[DFT-r2SCAN] YThSi2 (P21/m, no. 11): mass density = 6.77 g/cm^3, E_hull (compound itself excluded from the hull) = 24 meV atom⁻¹, E_coh per atom = 5.63 eV per atom, DOS(E_F) = 0.48 per eV per atom
[DFT-r2SCAN] NaHf6TaC6Bi2 (P-3m1): magnetization M = 0.00 Bohr magnetons per atom
[DFT-HSE06] strontium tetrafluoroberyllate (SrBeF4) (I41/amd, no. 141): calculated smallest direct gap = 9.86 eV
[r²SCAN+rVV10] Li2Pt4GeSi (P4/mmm, no. 123): volume = 13.3 Å^3/atom
[BEEF-vdW] Y7NiPd2 (Cmc21): volume = 26.8 Å^3/atom
[DFT-PBEsol] Ti2Al3(201) surface (C2/m, no. 12): E_surf = 1.67 J/m²
[DFT-r2SCAN] RhIr2O6 (P42/mnm, no. 136): heat of formation = -0.97 eV per atom
[DFT-r2SCAN] Cu3Ta4O12 (Im-3, no. 204) (remark: the magnetic order is undecided): magnetization M = 0.05 Bohr magnetons per atom
[DFT-r2SCAN] KCa2LaFe2O6(TeO3) (P21, no. 4): volume = 14.6 Å^3/atom
[DFT-HSE06] Ba2OTe (P4/nmm): calculated smallest direct gap = 2.61 eV, calculated band-gap energy (incl. SOC) = 2.37 eV [observed: optical gap 3.0 eV (approximate value), band gap 2.93 eV (single crystal, optical absorption edge)]
[DFT-r2SCAN] Sc3ThZrCN4(100) surface (C2/m, no. 12): work function Φ = 1.55 eV
[r²SCAN+U] Sr6MgFe2WO14 (C2, no. 5): modulus of rigidity = 73 GPa, modulus of elasticity = 186 GPa
[DFT-r2SCAN] ScHf5Pd16Si7(001) surface (I4mm, no. 107): E_surf = 1.81 J/m²
[DFT-r2SCAN] InAlSe3(110) surface (Cc, no. 9): E_surf = 0.33 J/m²
[DFT-r2SCAN] KMg2RhSb3O11(OH) (P-1, no. 2): heat of formation = -1.78 eV per atom
[DFT-r2SCAN] PbMg2ZrO6 (R3, no. 146): mass density = 6.18 g/cm^3, E_hull (compound itself excluded from the hull) = 68 meV atom⁻¹, E_coh per atom = 5.44 eV per atom